Calculated properties

| Crystal | Space group | System | experiment | Theory | Remark | Result |
|---|---|---|---|---|---|---|
| monazite-type BiPO₄ | - | molybdenum incorporated on the phosphorus sublattice, on 1 of 4 sublattice sites | undoped BiPO4 (P21/c): band gap = 4.49 eV (powder, diffuse reflectance) | PBEsol+U | doubtful | calculated widest gap near the Fermi level 1.586 eV |
| ZnCdMg₂O₄ | Pm, monoclinic | neutral oxygen vacancy (site 1 of 8), 64-atom supercell | - | DFT-LDA | - | calculated widest gap near the Fermi level 1.399 eV; calculated gap between filled and empty levels 1.399 eV |
| Mg2Zn3S4Te | R3m | (11-20) surface, 3.9 Å film | - | DFT (PBEsol) | - | electron affinity 3.4 eV |
| NiCo₂Rh | P4mm, tetragonal | - | - | PBEsol+DMFT | - | largest lasting moment of a d shell in the paramagnet 1.062 μB; largest instantaneous moment of a d shell 1.708 μB; mass enhancement of the quasiparticles 2.417 |
| TiHf₃S₄Se₄ | - | 2D slab | - | DFT-LDA | - | ionization energy 5.9 eV |
| Si₂CGe | Fmm2, orthorhombic | - | - | r2SCAN meta-GGA | - | energy of formation 0.4 eV/atom |
| Sr₂GeO₄ | P2₁/c, monoclinic | iron incorporated on the germanium sublattice, on 1 of 4 sublattice sites | - | HSE06 hybrid DFT | - | calculated gap between filled and empty levels 2.116 eV; net spin moment of the cell 4 μB; largest spin moment on one atom 3.240 μB |
| PdAl2 | Fm-3m | - | - | r²SCAN+D3(BJ)-ATM+SOC | doubtful | density of states within about 0.4 eV of the Fermi level 0.328 states/eV per atom |
| (010)-oriented MnCrY₂O₆ surface | P2₁/c, monoclinic | 11.3 Å thick layer | - | HSE06 hybrid DFT | not the ground state | ionization energy 5.9 eV |
| RhPd6Pt2 | Immm | - | - | DFT (PBEsol) | - | density of states within about 0.4 eV of the Fermi level 1.697 states/eV per atom; energy of mixing from RhPt8 and RhPd8 in the I4/mmm structure -10.40 meV/atom |
| NbCo | Pnma | (010) surface, 4.0 Å film | - | r2SCAN meta-GGA | - | surface energy 2.5 J/m2 |
| Sn₃Zr₅C | P6₃/mcm, hexagonal | neutral zirconium vacancy (17-fold site), 36-atom simulation cell, with respect to the elemental phases | - | SOGGA11 | doubtful: it includes the strain energy of another functional's geometry | defect formation energy 3.9 eV |
| (100)-oriented AgLaOSe surface | P4/nmm, tetragonal | 10.2 Å thick layer | - | DFT-LDA | - | calculated band gap 0.7 eV |
| (101̄0)-oriented Sn₃Rh₂RuMg₃ surface | P6̄2m, hexagonal | 13.0 Å thick layer | - | HSE06 hybrid DFT | - | density of states within about 0.2 eV of the Fermi level 0.389 states/eV per atom |
| ZnCs₄As₂ | R3̄m, rhombohedral | - | - | DFT (PBEsol) | - | energy of formation -0.4 eV/atom |
| Ba2Sc2Sb2P | I4/mmm | (100) surface, 12.3 Å film | - | HSEsol | - | density of states within about 0.2 eV of the Fermi level 0.407 states/eV per atom |